PdGa2Br8 (C2/m): theory against experiment

### Volume
| source | value | notes |
|---|---|---|
| lab | 33.46 Å³/atom | diffraction |
| r2SCAN+rVV10 | 30.98 Å³/atom | calculated |